PbCdSe2 (R-3m, #166), +3% biaxial strain in the (0001) plane
functional: DFT (r2SCAN)
lattice constant a: 4.311 Å
lattice constant c: 39.98 Å
density: 7.395 g/cm³
mean distance to the nearest neighbour: 2.970 Å
shortest distance from Se to its first shell of neighbours: 2.902 Å
longest distance from Se to its first shell of neighbours: 3.085 Å

Ag4AuNiSn2 (P-4m2, #115)
functional: TPSS
remark: doubtful: it includes the strain energy of another functional's geometry
formation energy: 0.0 eV per atom

ordered YGa0.5Al0.5N2 (P2/m, #10), on the lattice of Y2ScAlN4
functional: DFT (PBEsol)
lowest optical phonon at the zone centre (negative if imaginary): -42.24 cm⁻¹

HfSnSe4 (P-4m2, #115)
functional: WC
density of states within about 0.2 eV of the Fermi level: 0.202 states/eV per atom

Sb2SeTe2, isolated sheet, +0.75% biaxial strain in its plane
functional: DFT (PBE)
remark: doubtful
theoretical smallest direct gap: 0.978 eV

open-framework Si (Si24)
functional: PET-OMAD-S (machine-learned potential)
lowest optical phonon at the zone centre (negative if imaginary): 54.57 cm⁻¹

TiCrAlC (P3m1, #156)
functional: SevenNet-0 (machine-learned potential)
volume: 12 Å³ per atom

Li6SbBi (R-3m)
functional: HSE06@PBE
theoretical band gap: 1.0 eV

RuNiAl2 (P4/mmm, #123), -1.5% biaxial strain in the (001) plane
functional: DFT (PBE)
volume: 13 Å³ per atom

ordered SnS1.5Se0.5 (P3m1, #156), +3% biaxial strain in the (11-20) plane
functional: PET-OMat-S+D3(BJ) (machine-learned potential)
volume: 25 Å³ per atom

Ru3Pt (Imm2, #44)
functional: DFT (PBEsol)
density of states within about 0.2 eV of the Fermi level: 1.060 states/eV per atom
mean Fermi velocity: 3.958 10⁵ m/s
Drude plasma energy (mean over directions): 6.405 eV
resistivity times mean free path, ρλ (mean over directions): 5.903 10⁻¹⁶ Ω m²

TiSiO4 (I-4)
functional: MACE-MPA-0+D3(BJ) (machine-learned potential)
remark: without LO-TO splitting
highest zone-center phonon frequency: 945 cm⁻¹

Be3CoO4 (I-42m, #121)
functional: r2SCAN+rVV10
net magnetic moment: 0.4 μB per atom

Si2GeO6 (C222, #21), +2% biaxial strain in the (001) plane, other dimensions held
functional: HSE06@PBE
theoretical smallest direct gap: 6.581 eV

AgZn (P4/mmm, #123), started as P4/mmm
functional: DFT (PBEsol)
bulk modulus: 114 GPa

β-ZrNCl, at 1.5 GPa
functional: PBE+D3(BJ)
lowest optical phonon at the zone centre (negative if imaginary): 127.5 cm⁻¹
mean electronic relative permittivity: 5.790
long-wavelength refractive index (mean over directions): 2.406
birefringence (extraordinary less ordinary index): -0.427
measured: ZrNCl (R-3m) at ambient pressure: electronic permittivity = 5 (in the basal plane, optical reflectivity)

Pt3Ag (Pm-3m)
functional: RPBE
mean Fermi velocity: 4.414 10⁵ m/s

TiRu2Al (P4/mmm), +3% uniaxial strain along [001]
functional: DFT (PBEsol)
density of states within about 0.2 eV of the Fermi level: 0.614 states/eV per atom
mean Fermi velocity: 3.919 10⁵ m/s
energy relative to the unstrained cell: 11.28 meV/atom
uniaxial stress, positive in tension: 8.604 GPa

CdZrO3 (R3c, #161), +3% uniaxial strain along [1-100], other dimensions held
functional: DFT (PBEsol)
mean distance to the nearest neighbour: 2.103 Å
shortest distance from Cd to its first shell of neighbours: 2.243 Å
longest distance from Cd to its first shell of neighbours: 2.544 Å

SnBi2Sb2Te7 (P-3m1, #164), at 1 GPa
functional: PET-OMat-S+D3(BJ) (machine-learned potential)
remark: without LO-TO splitting
highest zone-center phonon frequency: 160 cm⁻¹

NaVO2 (C2/m, #12)
functional: r2SCAN+rVV10
volume: 10 Å³ per atom

NaCl-type PaN
functional: DFT (r2SCAN)
formation energy: -1.8 eV per atom

Li5AgCl6 (C2/m), +2% biaxial strain in the (010) plane, other dimensions held
functional: DFT (LDA)
energy relative to the unstrained cell: 3.508 meV/atom
mean in-plane stress, positive in tension: 1.875 GPa

Ag2Au (P63/mmc, #194), at 6 GPa
functional: DFT (r2SCAN)
density of states within about 0.2 eV of the Fermi level: 0.241 states/eV per atom

anatase-type SnO2 (I41/amd, #141), -4.5% biaxial strain in the (100) plane
functional: PET-OMAD-S (machine-learned potential)
volume: 13 Å³ per atom
measured: unstrained SnO2 (P42/mnm): volume = 11.92 Å³/atom (diffraction)

PbSnSTe (Pmm2, #25), -3% biaxial strain in the (001) plane
functional: DFT (r2SCAN)
mean in-plane stress, positive in tension: -2.631 GPa

LiVF5 (C2/c, #15), spins ferromagnetic
functional: DFT (PBE)
net magnetic moment: 0.1 μB per atom

Hf3VC4 (Pm-3m)
functional: SevenNet-0 (machine-learned potential)
bulk modulus: 261 GPa

w-BN
functional: PET-OMAD-S (machine-learned potential)
remark: doubtful: it includes the strain energy of another functional's geometry
energy relative to the P63/mmc structure: -15.91 meV/atom

CaLaNi2O6 (Fm-3m, #225)
functional: MACE-MPA-0 (machine-learned potential)
lowest optical phonon at the zone centre (negative if imaginary): -189.6 cm⁻¹

CoPdSi4 (R-3m, #166)
functional: DFT (PBEsol)
remark: doubtful: the average over energy may be far from the value at the Fermi level itself, and can even change the other way
density of states within about 0.4 eV of the Fermi level: 0.232 states/eV per atom

C14 Laves phase TiFe2 (P63/mmc, #194), -2.4% biaxial strain in the (0001) plane
functional: RPBE
remark: doubtful
theoretical band gap: 0.0 eV